DFT results

formula  space group  case  theory  remark  result  measured
MnSrCs2Br6  P-3m1  -  PET-OMat-S (machine-learned potential)  -  formation energy per atom -1.8 eV per atom  -
CuAu3  Pm-3m  vanadium substituting for gold, 1 out of 24  r2SCAN meta-GGA  -  substitution energy 0.0 eV  -
RuCa6O8  I4/mmm  -  DFT (PBEsol)  -  maximum spin magnetic moment on a single atom 1.235 μ_B  -
Heusler Co2MnGa  Fm-3m  Al substituting for Co, 1 in 16  r2SCAN meta-GGA  -  average DOS within approximately ±0.4 eV of the Fermi level 0.608 states/eV per atom; spin polarisation near the Fermi level 10.84 %; total spin moment per cell 37.07 μ_B; maximum spin magnetic moment on a single atom 3.085 μ_B  -
Ga5BAs6  P1  point defect Sb_As (site 5 of 6), 1 out of 24  r2SCAN meta-GGA  -  substitution energy 0.0 eV  -
GaNi2Ca2C  Immm  neutral point defect V_C, relative to the pure elements, supercell of 24 atoms  HSE06 hybrid DFT  doubtful: it includes the strain energy of another functional's geometry  energy of formation 0.5 eV  -
Sn2CuSeS3  R-3m  neutral point defect Sn_S, relative to the pure elements, supercell of 28 atoms  DFT-LDA  -  energy of formation 1.6 eV  -
Ga2In2Ti2Ca  Imm2  -  DFT (PBEsol)  -  formation energy per atom -0.4 eV per atom  -
AlGa2As3  I-4m2  -  DFT-LDA  -  average volume per atom 22 Å³/atom  -
CuNi2Ru2Fe  C2  -  DFT (PBEsol)  not the ground state  formation energy per atom 0.2 eV per atom  -
Zn2AuLaGe  I4mm  point defect Ag_Au, 1 out of 5  DFT (PBEsol)  -  substitution energy 0.8 eV  -
SnZnBeGeP4  I-4  -  DFT (PBEsol)  -  elastic constant C33 132.1 GPa; elastic constant C44 63.31 GPa; highest phonon frequency at q = 0 for the cell used in the calculation 550.5 cm-1; E_mix (ref. Be2SnGeP4 and Zn2SnGeP4, both I-4) 15.73 meV per atom; Poisson's ratio from the Hill-averaged bulk and shear moduli 0.244; longitudinal wave velocity of the polycrystalline aggregate 5.997 km/s  -
ThCs2Cl6  P-3m1  neutral point defect V_Cs, calculated in a cell of 27 atoms  r2SCAN+rVV10  -  calculated width of the largest electronic gap close to E_F 5.162 eV; calculated HOMO-LUMO gap 0.000 eV  -
TiAl2PbO6  C2/c  (001) surface plane, film thickness 11.1 Å  HSEsol+SOC  -  electron affinity (EA) 3.1 eV  -
Pd6ZnSi  I4/mmm  (100) surface, 6.1 Å film  rev-vdW-DF2  -  vacuum work function 5.1 eV  -
Mg4SeTe3  R3m  (11-20) surface, 4.5 Å film  PBEsol+D3(BJ)  -  E_vac − E_VBM 6.0 eV  -
gamma-WAg2O4  Fd-3m  -  r2SCAN meta-GGA  -  orientationally averaged effective hole mass (harmonic average) 2.438 mₑ  -
ZnHgSTe  P6_3mc  point defect I_Te, 1 out of 8  r2SCAN meta-GGA  -  substitution energy 0.3 eV  -
Sc4CdZnO8  F-43m  neutral Zn-on-Sc antisite, 28-atom cell  optB86b-vdW  -  total spin moment per cell 0.999 μ_B; maximum spin magnetic moment on a single atom 0.128 μ_B  -
TiWO4  I4_1md  (110) surface plane, film thickness 7.1 Å  HSE06 hybrid DFT  -  E_vac − E_VBM 4.7 eV  -
wurtzite InAs  P63mc  -  HSE06 hybrid DFT  -  calculated width of the largest electronic gap close to E_F 0.493 eV; calculated HOMO-LUMO gap 0.493 eV  InAs (wurtzite, P63mc): band gap 0.48 eV (nanostructure, 10 K, polarized photocurrent spectroscopy)
In2Mg7  P-31m  (11-20) surface plane, film thickness 11.0 Å  MACE-MPA-0 (machine-learned potential)  -  surface energy per unit area 0.6 J/m^2  -
Al3CuPt  P3m1  (11-20) surface plane, film thickness 8.4 Å  AM05  -  calculated band gap 0.0 eV  -
Al5Mo  R-3c  -  OFR2  -  average DOS within approximately ±0.4 eV of the Fermi level 0.259 states/eV per atom  -
ThCr2Si2-type BaRu2As2  I4/mmm  (101) surface, 3.9 Å film  r2SCAN+rVV10  -  E_vac − E_VBM 4.3 eV  -
CoAl2Si2  C2/m  -  PET-OMat-S (machine-learned potential)  -  frequency of the lowest Γ-point optical mode (negative values denote imaginary frequencies) 98.56 cm-1  -
CaLa2Au6  P6/mmm  -  PET-OMat-S (machine-learned potential)  -  shear modulus (VRH average) 9.90 GPa; Young's modulus (Voigt–Reuss–Hill average) 28.21 GPa; elastic constant C11 112.1 GPa; elastic constant C12 102.7 GPa; elastic constant C13 45.09 GPa; elastic constant C33 52.97 GPa  -
NbMo2TiTe7Se  Pm  -  rev-vdW-DF2  -  formation energy per atom -0.4 eV per atom  -
TiZr3Lu4O14  R-3m  -  DFT (PBEsol)  -  average volume per atom 12 Å³/atom  -
AlKFr2Cl6  Fm-3m  -  GAM  doubtful: it includes the strain energy of another functional's geometry  formation energy per atom -1.7 eV per atom  -
Al3Ag3Cu  R3  -  DFT (PBEsol)  -  shear sound speed (polycrystalline) 2.126 km/s; Debye temperature Θ_D from the average sound velocity 287.2 K  -
PtIrMg4Si2  P-6m2  (11-20) surface plane, film thickness 8.4 Å  r2SCAN meta-GGA  -  vacuum work function 4.2 eV  -